Ba7Sn3O2(010) surface in Cmmm; r2SCAN meta-GGA; work function φ 2.6 eV
Y2Ir2In in P4/mbm; r²SCAN, from the Fermi surface; average Drude plasma frequency 3.55 eV
Zr3SiO8 in I-42m; G0W0@r²SCAN, with spin-orbit coupling where it matters, averaged at 300 K, over all directions; avg. m_h* at the G0W0 level 2.98 m_e
Nb2VCo3(11-20) surface in P6_3/mmc; r2SCAN meta-GGA; surface formation energy 2.9 J m-2
CuIn2AsTe2 in I-4m2; HSE06 with spin-orbit coupling where it matters, over all directions; conduction-band effective mass 0.06 m_e
Fe5Ni2(105) surface in I4/mmm; r2SCAN meta-GGA; work function φ 4.5 eV
MgNi2Sb in Fm-3m; derived from Eliashberg theory (on r²SCAN's linear response, with PBEsol's spin-orbit correction); depairing current density J_d of the defect-free crystal 12.95 MA/cm²
Lu2Mo4O15 in P2_1/c; r2SCAN meta-GGA; theoretical electronic band gap 3.7 eV
Pt3Cu4Zn in Immm; r2SCAN meta-GGA; net magnetization 0.0 Bohr magnetons per atom
MgZn2Te3 in Cc; perturbation theory (r²SCAN); ion-clamped dielectric constant passed to AMSET 6.7
Ni4Ge3Si(001) surface in P2_1/m, NM calculation; r2SCAN meta-GGA; surface formation energy 1.5 J m-2
Mg2Ga2Te2S3 in P-3m1, wavelength: 1310; HSE06 with independent particles, at long wavelengths; static refractive index (HSE06, independent-particle approximation) 2.50; zero-frequency IPA birefringence from the HSE06 band structure 0.052
CeCd(PO4)2 in I-4m2; r²SCAN+rVV10; volume per atom 12 A^3/atom
ZrMoO5 in C2/c, temperature: 300; Boltzmann equation in the hybrid HSE06; average phonon linewidth-to-frequency ratio at 300 K from the Boltzmann transport equation with HSE06 10.42 %
perovskite calcium manganite in Pnma; r2SCAN meta-GGA; max. atomic moment 2.41 μB; volume magnetization μ_0M 0.00 T; min(E_non-FM) − E_FM -39 meV per magnetic atom; vs measured: ordered moment = 2.7 μB (perovskite, for Mn, 97% of Mn as Mn4+)
Cd2Sb2O7 in Fd-3m; HSE06 hybrid DFT; ε_∞ 3.97; frequency of the softest optical mode at the Brillouin-zone center 75 cm-1; highest phonon frequency at Γ with the non-analytical term correction 846 cm-1
CrVMoO7 in P-1; HSE06 hybrid DFT (remark: without scattering by spins); lattice thermal conductivity κ_a at 300 K (Boltzmann transport, HSE06 hybrid functional) 4.33 W/m·K; κ_ph,b (300 K, HSE06 BTE) 2.94 W/m·K; HSE06 lattice thermal conductivity κ_lat in the c direction at 300 K from the phonon Boltzmann equation 3.38 W/m·K; direction-averaged LTC in the isotopically pure limit at 300 K (phonon BTE at the HSE06 level) 3.56 W/m·K; lattice contribution to the thermal conductivity at 300 K, maximum over all directions (Boltzmann transport, HSE06) 4.44 W/m·K
Zr3NbC4 in Pm-3m; G0W0@r²SCAN; G0W0 electron lifetime at 2 eV 8.3 fs; G0W0 electron inelastic scattering length at 2 eV 4.8 nm; G0W0 electron inelastic scattering length at 5 eV 1.3 nm; hot-hole lifetime at 2 eV (G0W0) 17.8 fs; inelastic mean free path (IMFP) of 2 eV holes from G₀W₀ 12.6 nm
Tl2Te3 in C2/c; r²SCAN, harmonic; minimum optical phonon frequency at q = 0 (r2SCAN, imaginary given as negative) 20 cm-1; max. phonon frequency at q = 0 (r2SCAN, without NAC) 151 cm-1; lowest cell-doubling phonon frequency (r2SCAN, negative if imaginary) 11 cm-1; r²SCAN minimum phonon frequency (negative if imaginary, otherwise set to 0) 0 cm-1; maximum phonon wavenumber at the r2SCAN level 155 cm-1; first moment of the normalized r2SCAN phonon density of states 60 cm-1
ScPt2Si in Pnma; PBEsol with the coupling to phonons; electronic specific heat coefficient γ 4.30 mJ/(mol K²)
CaAlSiO4F in C2/c; r²SCAN0; formation enthalpy -3.5 eV per atom; vs measured: formation enthalpy = -2728 kJ/mol (298.15 K, thermodynamic retrieval using the calorimetric entropy)
NaCl-type potassium hydride; derived from AMSET without the carriers' screening of phonons (r²SCAN's bands fitted to HSE06's, with spin-orbit coupling), and from the phonons' Boltzmann equation (r²SCAN); peak n-type ZT at 900 K with the lattice thermal conductivity scaled from 300 K 0.296
CdSnF6 in R-3; DD-RSH-CAM with spin-orbit coupling; theoretical DD-RSH-CAM E_g(min. direct) − E_g(fundamental) 0.00 eV
InS in P63/mmc, carriers: holes; a model fitted to full electron-phonon transport (PBEsol, on bands fitted to HSE06's); p-type PF_max (averaged over directions, model fitted to full electron-phonon matrix elements) 5.1 μW/(cm K²)
Nb4Ru in R-3m; r2SCAN meta-GGA; rigidity modulus 75 GPa; tensile modulus 201 GPa
AlSiTe3 in P-31m; HSE06 hybrid DFT; theoretical electronic band gap 1.7 eV
Ga4GeSb2Te in I-42m; strained cells' stresses (r²SCAN+rVV10); P-wave modulus M as provided to AMSET 110 GPa
zircon-type lutetium arsenate, gap: HSE06, wavelength: 355, thickness: 500; an independent-particle absorption spectrum (r²SCAN, shifted to HSE06's gap); theoretical offset of the absorption edge above E_g 0.26 eV; index of refraction n for 355 nm light 1.88; 355 nm birefringence 0.103
Si2Se in Pmmn; optB86b-vdW; density 3.40 g/cc; energy above the lowest-energy combination of other phases 135 meV per atom; DOS at E_F 0.05 per eV per atom
CaSbO3 in R3; HSE06 hybrid DFT; theoretical electronic band gap 3.5 eV
Ag2CdZn3In2S8 in P1; HSE06 hybrid DFT; theoretical electronic band gap 2.2 eV
NiCu3 in Cmmm; r2SCAN meta-GGA (remark: the magnetic order is undecided); max. atomic moment 0.40 μB; volume magnetization μ_0M 0.09 T; abs((N_↑ − N_↓)/(N_↑ + N_↓)) at E_F 21 %; min(E_non-FM) − E_FM 0.0 meV per magnetic atom